{"formula": "cubic perovskite BaO3Ti", "xc": "SCAN", "volume [Å³/atom]": 12.7, "experiment": "volume 13.14 Å³/atom (298 K, diffraction)"}
{"formula": "La2O6ScTi", "sg": "Fm-3m", "xc": "MACE-MPA-0 (machine-learned potential)", "volume [Å³/atom]": 12.8}
{"formula": "Zn2SSe", "sg": "P3m1", "xc": "Stillinger-Weber (force field)", "volume [Å³/atom]": 21.4}
{"formula": "HfO8Sn3", "sg": "Pm", "xc": "GGA-PBEsol", "volume [Å³/atom]": 13.8}
{"formula": "AsGa3InN3", "sg": "P3m1", "case": "+2.4% uniaxial strain along [0001]", "xc": "LDA", "volume [Å³/atom]": 14.7}
{"formula": "hcp Ag", "case": "-0.75% biaxial strain in the (0001) plane", "xc": "SCC-DFTB (tight binding)", "volume [Å³/atom]": 19.2, "experiment": "unstrained Ag (P63/mmc): volume 17.81 Å³/atom (diffraction)"}
{"formula": "Co3Ge2PdSi2", "sg": "Pm", "xc": "MACE-MPA-0 (machine-learned potential)", "volume [Å³/atom]": 13.2}
{"formula": "LaYCu2Sb4", "sg": "P4mm", "case": "+1.2% biaxial strain in the (110) plane", "xc": "GGA-PBEsol", "volume [Å³/atom]": 23.4}
{"formula": "MgCd2O3", "sg": "P-3m1", "xc": "GGA-PBEsol", "volume [Å³/atom]": 11.8}
{"formula": "Au3In4Sn2", "sg": "P-3m1", "case": "P-3m1 order with 33% unlike pairs", "xc": "r²SCAN", "volume [Å³/atom]": 24.2}
{"formula": "Mg4GeSiO8", "sg": "P3m1", "xc": "PET-OMat-S (machine-learned potential)", "volume [Å³/atom]": 11.1}
{"formula": "fcc Ti", "xc": "GGA-PBEsol", "volume [Å³/atom]": 16.7, "experiment": "Ti (P63/mmc): volume 17.66 Å³/atom (diffraction)"}
{"formula": "LiMg7", "sg": "P-6m2", "xc": "LDA", "volume [Å³/atom]": 21.2}
{"formula": "Ag5BrCl4", "sg": "C2/m", "xc": "GGA-PBEsol", "volume [Å³/atom]": 20.7}
{"formula": "AgZn", "sg": "Fd-3m", "xc": "r²SCAN", "volume [Å³/atom]": 15.8, "experiment": "AgZn (Pm-3m): volume 15.72 Å³/atom (diffraction)"}
{"formula": "Heusler Co2FeGe", "sg": "Fm-3m", "xc": "GGA-PBE", "volume [Å³/atom]": 11.8}
{"formula": "CdO2Zn", "sg": "R3m", "case": "+0.5% biaxial strain in the (0001) plane", "xc": "GGA-PBE", "volume [Å³/atom]": 14.6}
{"formula": "B4Mo", "sg": "Immm", "xc": "PET-MAD-S 1.6 (machine-learned potential)", "volume [Å³/atom]": 8.4}
{"formula": "Ge3Sn", "sg": "R3m", "case": "+1% biaxial strain in the (11-20) plane", "xc": "PET-MAD-S 1.6 (machine-learned potential)", "volume [Å³/atom]": 26.5}
{"formula": "VNbCN", "sg": "Pmm2", "xc": "r²SCAN", "volume [Å³/atom]": 11.6}
{"formula": "Ti2SiGe", "sg": "Pmmm", "case": "+3% biaxial strain in the (001) plane", "xc": "PET-MAD-S 1.6 (machine-learned potential)", "volume [Å³/atom]": 15.5}
{"formula": "β-InSe", "sg": "P6_3/mmc", "case": "+1% biaxial strain in the (0001) plane", "xc": "MACE-MPA-0+D3(BJ) (machine-learned potential)", "volume [Å³/atom]": 30.8}
{"formula": "Cd2S3Zn", "sg": "I-4m2", "case": "-3% biaxial strain in the (001) plane", "xc": "PET-OMat-S (machine-learned potential)", "volume [Å³/atom]": 23.5}
{"formula": "AlCu2GaO4", "sg": "P-3m1", "xc": "r2SCAN+rVV10", "volume [Å³/atom]": 10.3}
{"formula": "Ba3Sn2Te7", "sg": "I4/mmm", "case": "at 2 GPa", "xc": "r²SCAN", "volume [Å³/atom]": 36.1}
{"formula": "AlAs3GaIn", "sg": "P3m1", "xc": "PET-OMat-S (machine-learned potential)", "volume [Å³/atom]": 25.6}
{"formula": "GeSe2", "sg": "P-3m1", "xc": "PBE+D3(BJ)", "volume [Å³/atom]": 22.2}
{"formula": "C3N3Nb4Zr2", "sg": "P3m1", "case": "+1.2% biaxial strain in the (10-10) plane", "xc": "SevenNet-0 (machine-learned potential)", "volume [Å³/atom]": 11.8}
{"formula": "Cs2ClBr", "sg": "P4/mmm", "xc": "PET-OMAD-S (machine-learned potential)", "volume [Å³/atom]": 35.8}
{"formula": "Pb4Se5Sn", "sg": "I4/mmm", "case": "-3% biaxial strain in the (001) plane", "xc": "GGA-PBEsol", "volume [Å³/atom]": 26.5}
{"formula": "Al2NbRu4Ti", "sg": "R-3m", "case": "+1% biaxial strain in the (0001) plane", "xc": "r²SCAN", "volume [Å³/atom]": 14.4}
{"formula": "LuO6ScTi2", "sg": "P-3m1", "xc": "GGA-PBE", "volume [Å³/atom]": 12.1}